First-principles data

Ba2NiIrO6 (space group P6_3mc) / r2SCAN+U / formation enthalpy -2.00 eV atom⁻¹
Hf3Nb2GaSn3 (space group P6_3/mcm) / DFT (r2SCAN) / calculated band-gap energy 0.00 eV
ordered PdI0.5Br1.5 (space group Cc) / r2SCAN with spin-orbit coupling / CBM Rashba splitting parameter calculated with r²SCAN 0.16 eV Å / single-axis share of the spin texture at the conduction band minimum in r²SCAN 63 % / overall uniaxial spin fraction at the conduction band minimum in r²SCAN 63 % / valley splitting Δ_v of the valence band edge at the r²SCAN level 0.000 meV
Tl3InTe4 (space group I-42m) / hybrid DFT (HSE06) / calculated smallest direct gap 1.02 eV
CdMn3S4 (space group Pmn2_1) / r2SCAN, by a search for non-collinear orders / total magnetic moment allowing for noncollinear order 0.00 μB per formula unit
MgZn2(SO4)3 (space group I-4) / DFT (r2SCAN) / average volume per atom 15.5 Å3/atom
Rb2C2O4 (space group Pbam) / hybrid DFT (HSE06) / average volume per atom 16.5 Å3/atom; vs measured: volume = 16.09 Å³/atom (diffraction)
KAgF2 (space group I4_1/amd) / hybrid DFT (HSE06) / calculated smallest direct gap 3.91 eV
Cs4CuO4 (space group C2/m) / r2SCAN+rVV10 / density 5.36 g/cm³ / formation energy with respect to competing phases 55 meV/atom / E_coh 3.24 eV atom⁻¹
NbI2Cl2 (space group Immm) / r2SCAN+rVV10 / density 4.56 g/cm³ / formation energy with respect to competing phases 94 meV/atom / E_coh 3.49 eV atom⁻¹ / D(E_F) 0.42 per eV per atom
Mg6VS8 (space group Fm-3m) / a learned potential, which relaxed it where DFT didn't / volume after relaxation with a machine-learning potential only 18.07 Å3/atom / E_form (relaxed and evaluated with an ML potential) -1.516 eV atom⁻¹ / E_hull (ML potential only, no DFT relaxation) 69 meV/atom
Fe3CoN (space group Pm-3m) / DFT-PBE / formation enthalpy -0.02 eV atom⁻¹
CsFePO4 (space group Pnma) / r2SCAN+rVV10 / density 4.00 g/cm³ / formation energy with respect to competing phases 23 meV/atom / E_coh 5.15 eV atom⁻¹
Li2WCl6 (space group C2/m) / r2SCAN+rVV10 (remark: the magnetic order is undecided) / total magnetic moment per atom 0.00 μB per atom
Te2Cl (space group C2/m) / DFT (r2SCAN) / average volume per atom 34.4 Å3/atom
Cs2FeF4 (space group I4/mmm) / r2SCAN+U / total magnetic moment per atom 0.00 μB per atom
Sr2HgNi2O5 (space group P-3m1) / r2SCAN+U / density 5.97 g/cm³ / formation energy with respect to competing phases 337 meV/atom
La2PtO2 (space group I4/mmm) / hybrid DFT (HSE06) / calculated smallest direct gap 1.37 eV / density 8.30 g/cm³ / formation energy with respect to competing phases 110 meV/atom
Ruddlesden–Popper Ba3Zr2O7 / derived from the RPA on formation and cohesion (on PBEsol's orbitals) / RPA formation energy per O atom -5.89 eV
D019 MoCo3 (space group P6_3/mmc) / DFT (r2SCAN) / bulk modulus K 231 GPa
ThCr2Si2-type TlCo2Se2 / DFT (r2SCAN) / stabilization energy of the most stable spin configuration found, collinear or not, relative to the trial's own configuration 0.0 meV per magnetic atom / noncollinear stabilization energy with the crystal structure held fixed 0.0 meV per magnetic atom / noncollinear (NCL) energy gain ΔE vs. the lowest collinear (CL) state 0.0 meV per magnetic atom / stabilisation energy of non-coplanar magnetic order with respect to the lowest-energy planar or collinear order 0.0 meV per magnetic atom / stabilization energy of the lowest collinear or noncollinear state relative to the ferromagnet 9 meV per magnetic atom / μ₀M (noncollinearity allowed) 0.00 T
Ca2Ni3Ge2Si2 (space group Cmcm), no spin / DFT (r2SCAN) / density 5.10 g/cm³ / E_coh 4.51 eV atom⁻¹ / D(E_F) 0.48 per eV per atom
Co2Ni3Ga6 (space group P4/mmm) / DFT (r2SCAN) / bulk modulus K 156 GPa
PbAs2O6 (space group P-31m) / DFT (r2SCAN) / bulk modulus K 130 GPa
huntite-type HoAl3(BO3)4 / DFT-PBE (remark: 4f levels left out) / calculated band-gap energy 5.61 eV
TaSCl (space group R3m) / hybrid DFT (HSE06) / calculated smallest direct gap 1.25 eV
MnFeGa (space group P-3m1) / DFT-PBE / maximum local magnetic moment 2.87 Bohr magnetons / net magnetization 0.12 T / magnitude of the spin polarization at the Fermi level 27 % / E(lowest non-FM order) − E(FM) -118 meV per magnetic atom
ordered CsInBr2.5Cl0.5 (space group I4mm) / hybrid DFT (HSE06) / calculated band-gap energy 1.24 eV
rutile CrO2 (space group P42/mnm), element: Li / r2SCAN+U / V_avg for Li intercalation 3.00 V / Li intercalation capacity 295 mAh/g
RbInMo2O8 (space group P-3m1) / hybrid DFT (HSE06) / total magnetic moment per atom 0.00 μB per atom
BiFe2F3 (space group C2) / r2SCAN+U / average volume per atom 16.3 Å3/atom
VFe2Co3H3 (space group P31m) / DFT (r2SCAN) / average volume per atom 8.2 Å3/atom